{"compound": "Au₇Ag₂In₂", "space_group": "C2/m", "method": "r²SCAN", "b-axis length [Å]": 9.816, "volumetric mass density [g cm⁻³]": 14.26, "average nearest-neighbor distance [Å]": 2.774, "lattice angle β of the conventional cell [degrees]": 118.5, "minimum first-shell distance around Au [Å]": 2.737}
{"compound": "CuSn₄", "space_group": "P3₁21", "method": "r²SCAN", "electronic density of states near the Fermi level (within about 0.4 eV) [states/eV per atom]": 0.441, "G_VRH [GPa]": 10.70, "polycrystalline Young's modulus (Hill) [GPa]": 30.01, "C11 [GPa]": 66.90, "C12 [GPa]": 48.61, "C13 [GPa]": 39.00}
{"compound": "Ag₃AuSb₄Te₄", "space_group": "P1̄", "system": "ordered, space group P1̄, 50% unlike pairs", "method": "HSE06", "remark": "doubtful: it includes the strain energy of another functional's geometry", "total energy with respect to the Cm-ordered phase [meV/atom]": -0.979}
{"compound": "BaRuN3", "space_group": "Pmc21", "method": "mBEEF", "electronic density of states near the Fermi level (within about 0.2 eV) [states/eV per atom]": 0.211}
{"compound": "Cs₂PdF₃Cl", "space_group": "Amm2", "method": "PBEsol", "enthalpy of formation [eV atom⁻¹]": -1.98}
{"compound": "CdNb₂O₆", "space_group": "C2/m", "system": "-1.2% isotropic strain within the (001) plane", "method": "r²SCAN", "onset energy of strong light absorption (abs. coeff. 10/μm) [eV]": 4.564, "reflectivity at 589 nm [%]": 14.68, "589 nm refractive index": 2.242, "k at 589 nm": 0.000, "193 nm refractive index": 2.097, "k at 193 nm": 1.466}
{"compound": "B5N3As2", "space_group": "Cm", "system": "+1% biaxial strain in the (001) plane", "method": "r²SCAN", "theoretical band gap [eV]": 0.33}
{"compound": "NbS", "space_group": "I4₁md", "measured": "NbS (P-6m2): volume 15.55 Å³/atom (diffraction)", "method": "MS-PBEl", "volume [Å³/atom]": 15.5}
{"compound": "Nb₅CoSi₂", "space_group": "P4̄m2", "method": "r²SCAN", "electronic density of states near the Fermi level (within about 0.2 eV) [states/eV per atom]": 0.665, "G_VRH [GPa]": 81.12, "polycrystalline Young's modulus (Hill) [GPa]": 213.7, "C11 [GPa]": 329.6, "C12 [GPa]": 128.2, "C13 [GPa]": 111.4}
{"compound": "CaGdPTe", "space_group": "R3m", "method": "HSE06", "volume [Å³/atom]": 27.8}
{"compound": "UCo5Si3", "space_group": "P4/mmm", "system": "+2.25% biaxial strain in the (001) plane, other dimensions held", "method": "PBEsol", "average nearest-neighbor distance [Å]": 2.399, "minimum first-shell distance around Si [Å]": 2.295}
{"compound": "BaGe₃Te₄", "space_group": "Pm", "method": "HSE06", "theoretical smallest valence-to-conduction band gap at the same k-point [eV]": 0.886}